Simulation summary

crystal	symmetry	measured	functional	remark	result
monoclinic Ge7Si5	Cm	-	PET-MAD-S 1.6 (machine-learned potential)	-	polycrystalline shear modulus in the Voigt-Reuss-Hill approximation 46.02 GPa; VRH-averaged elastic modulus E 114.8 GPa; Poisson's ratio from the Hill-averaged bulk and shear moduli 0.247; Vickers hardness (empirical model) 6.949 GPa
triclinic Sn3Se4S2	P-1	-	SevenNet-0+D3(BJ) (machine-learned potential)	-	polycrystalline shear modulus in the Voigt-Reuss-Hill approximation 14.18 GPa; VRH-averaged elastic modulus E 37.12 GPa; Poisson's ratio from the Hill-averaged bulk and shear moduli 0.309
rhombohedral titanium chromium tungsten carbide (Ti2CrWC4)	R-3m	-	PET-OMat-S (machine-learned potential)	-	polycrystalline shear modulus in the Voigt-Reuss-Hill approximation 158.1 GPa; VRH-averaged elastic modulus E 393.3 GPa; c11 467.8 GPa; c12 147.6 GPa; c13 160.6 GPa; c33 428.8 GPa
cubic TlNaGeF6	F-43m	-	PET-MAD-S 1.6 (machine-learned potential)	-	polycrystalline shear modulus in the Voigt-Reuss-Hill approximation 16.39 GPa; VRH-averaged elastic modulus E 42.54 GPa; c11 61.15 GPa; c12 22.05 GPa; c44 14.57 GPa
orthorhombic Al2Ga2As3P	Fmm2	-	SevenNet-l3i5 (machine-learned potential)	-	polycrystalline shear modulus in the Voigt-Reuss-Hill approximation 32.00 GPa; VRH-averaged elastic modulus E 83.00 GPa; mixing energy relative to GaAlAs2 and GaAlP2 in the P-4m2 structure -2.096 meV per atom; Poisson's ratio from the Hill-averaged bulk and shear moduli 0.297; Vickers hardness (empirical model) 4.832 GPa; longitudinal wave speed cL in a polycrystal 5.213 km s⁻¹
trigonal Cd8SeS3Te4	P3m1	-	SevenNet-0 (machine-learned potential)	-	polycrystalline shear modulus in the Voigt-Reuss-Hill approximation 9.84 GPa; VRH-averaged elastic modulus E 27.15 GPa; c11 49.76 GPa; c12 32.33 GPa; c13 28.76 GPa; c33 60.82 GPa
tetragonal ordered GaSb0.5P0.5	P-4m2	-	PBEsol+D3	-	polycrystalline shear modulus in the Voigt-Reuss-Hill approximation 39.06 GPa; VRH-averaged elastic modulus E 98.42 GPa; mixing energy relative to GaSb and GaP in the F-43m structure 67.27 meV per atom; Poisson's ratio from the Hill-averaged bulk and shear moduli 0.260; longitudinal wave speed cL in a polycrystal 4.887 km s⁻¹; isotropic aggregate VS 2.783 km s⁻¹
monoclinic ordered HgSe0.2Te0.8	Cm	-	Stillinger-Weber (force field)	-	polycrystalline shear modulus in the Voigt-Reuss-Hill approximation 15.09 GPa; VRH-averaged elastic modulus E 40.61 GPa; Poisson's ratio from the Hill-averaged bulk and shear moduli 0.346; longitudinal wave speed cL in a polycrystal 2.808 km s⁻¹; isotropic aggregate VS 1.362 km s⁻¹; Debye temperature ΘD from the average sound velocity 142.8 K
SnSiO4	Cmmm	-	SevenNet-l3i5 (machine-learned potential)	-	polycrystalline shear modulus in the Voigt-Reuss-Hill approximation 122.1 GPa; VRH-averaged elastic modulus E 308.1 GPa
trigonal Ru-Co-Ag-Al compound Ru2Co3AgAl6	P-3m1	-	PET-OMat-S (machine-learned potential)	-	polycrystalline shear modulus in the Voigt-Reuss-Hill approximation 64.85 GPa; VRH-averaged elastic modulus E 172.0 GPa; c11 284.6 GPa; c12 123.5 GPa; c13 97.43 GPa; c33 279.6 GPa
Pt6SiGe3	C2/m	-	PET-OMat-S (machine-learned potential)	-	polycrystalline shear modulus in the Voigt-Reuss-Hill approximation 54.29 GPa; VRH-averaged elastic modulus E 147.3 GPa; highest zone-center phonon frequency of the computed cell 258.8 cm⁻¹; mixing energy relative to Pt3Ge2 and Pt3Si2 in the Cmcm structure 11.70 meV per atom; Poisson's ratio from the Hill-averaged bulk and shear moduli 0.357; longitudinal wave speed cL in a polycrystal 4.101 km s⁻¹
monoclinic MgSiO3 (magnesium metasilicate)	C2/m	MgSiO3 (bridgmanite (perovskite)): shear modulus 175 GPa (polycrystal, 298 K, Brillouin scattering); MgSiO3 (phase not stated): Young's modulus 90 GPa (ceramic)	MACE-MPA-0 (machine-learned potential)	-	polycrystalline shear modulus in the Voigt-Reuss-Hill approximation 57.36 GPa; VRH-averaged elastic modulus E 154.7 GPa
monoclinic Sn3TiS4Te2Se2	Cm	-	PET-OMat-S (machine-learned potential)	-	polycrystalline shear modulus in the Voigt-Reuss-Hill approximation 14.81 GPa; VRH-averaged elastic modulus E 37.77 GPa; highest zone-center phonon frequency of the computed cell 314.3 cm⁻¹; mixing energy relative to TiSn3S4Te4 and TiSn3S4Se4 in the R3m structure -5.624 meV per atom
PbSb2O6-type SrSb2O6	P-31m	-	SevenNet-l3i5 (machine-learned potential)	-	polycrystalline shear modulus in the Voigt-Reuss-Hill approximation 44.37 GPa; VRH-averaged elastic modulus E 114.2 GPa; c11 207.8 GPa; c12 95.83 GPa; c13 45.05 GPa; c33 97.87 GPa
monoclinic Pb6SSe5	C2/m	-	GFN1-xTB (tight binding)	-	polycrystalline shear modulus in the Voigt-Reuss-Hill approximation 48.19 GPa; VRH-averaged elastic modulus E 124.5 GPa; Poisson's ratio from the Hill-averaged bulk and shear moduli 0.292
CoAg	P-6m2	-	SevenNet-l3i5 (machine-learned potential)	-	polycrystalline shear modulus in the Voigt-Reuss-Hill approximation 44.28 GPa; VRH-averaged elastic modulus E 119.8 GPa; c11 225.3 GPa; c12 144.0 GPa; c13 71.09 GPa; c33 213.9 GPa
cubic ordered Mg0.25Zn0.75O	Pm-3m	-	MACE-MPA-0 (machine-learned potential)	-	polycrystalline shear modulus in the Voigt-Reuss-Hill approximation 75.94 GPa; VRH-averaged elastic modulus E 198.8 GPa; mixing energy relative to ZnO and MgO in the Fm-3m structure -5.982 meV per atom; Poisson's ratio from the Hill-averaged bulk and shear moduli 0.309; longitudinal wave speed cL in a polycrystal 6.850 km s⁻¹; isotropic aggregate VS 3.601 km s⁻¹
orthorhombic Ru-Co-Cu-Al compound Ru2CoCuAl2	Cmmm	-	MACE-MPA-0 (machine-learned potential)	-	polycrystalline shear modulus in the Voigt-Reuss-Hill approximation 91.87 GPa; VRH-averaged elastic modulus E 235.8 GPa; Poisson's ratio from the Hill-averaged bulk and shear moduli 0.284; longitudinal wave speed cL in a polycrystal 6.123 km s⁻¹; isotropic aggregate VS 3.365 km s⁻¹; Debye temperature ΘD from the average sound velocity 476.0 K
monoclinic NbTaCN	Cm	-	PET-MAD-S 1.6 (machine-learned potential)	-	polycrystalline shear modulus in the Voigt-Reuss-Hill approximation 159.9 GPa; VRH-averaged elastic modulus E 396.9 GPa
orthorhombic NbTa2CN2	Amm2	-	PET-OMAD-S (machine-learned potential)	-	polycrystalline shear modulus in the Voigt-Reuss-Hill approximation 162.1 GPa; VRH-averaged elastic modulus E 409.3 GPa; highest zone-center phonon frequency of the computed cell 761.9 cm⁻¹; mixing energy relative to Ta3CN2 and Nb3CN2 in the Amm2 structure -15.89 meV per atom
cubic boron nitride	-	shear modulus 405 GPa (cubic, polycrystal, 298 K), Young's modulus 890 GPa (cubic, polycrystal, sintered single-phase compact), C11 820 GPa (cubic, 298 K), C12 190 GPa (cubic, 298 K), C44 480 GPa	DFT-PBEsol	-	polycrystalline shear modulus in the Voigt-Reuss-Hill approximation 388.5 GPa; VRH-averaged elastic modulus E 873.3 GPa; c11 792.7 GPa; c12 184.2 GPa; c44 457.5 GPa
Be3ZnSTe3	R3m	-	RPBE	doubtful	polycrystalline shear modulus in the Voigt-Reuss-Hill approximation 36.28 GPa; VRH-averaged elastic modulus E 95.01 GPa; c11 137.2 GPa; c12 58.89 GPa; c13 52.11 GPa; c33 147.3 GPa
L12 Pd3Cu	-	-	PET-OMat-S (machine-learned potential)	-	polycrystalline shear modulus in the Voigt-Reuss-Hill approximation 47.83 GPa; VRH-averaged elastic modulus E 130.8 GPa; highest zone-center phonon frequency of the computed cell 220.3 cm⁻¹; mixing energy relative to Pd and Cu in the Fm-3m structure -77.48 meV per atom; Poisson's ratio from the Hill-averaged bulk and shear moduli 0.367; longitudinal wave speed cL in a polycrystal 4.557 km s⁻¹
orthorhombic ordered Si0.5Sn0.375Ge0.125	Fmm2	-	DFT-PBE	-	polycrystalline shear modulus in the Voigt-Reuss-Hill approximation 38.32 GPa; VRH-averaged elastic modulus E 94.35 GPa; highest zone-center phonon frequency of the computed cell 407.5 cm⁻¹; mixing energy relative to SiGe and SiSn in the Pmma structure 7.902 meV per atom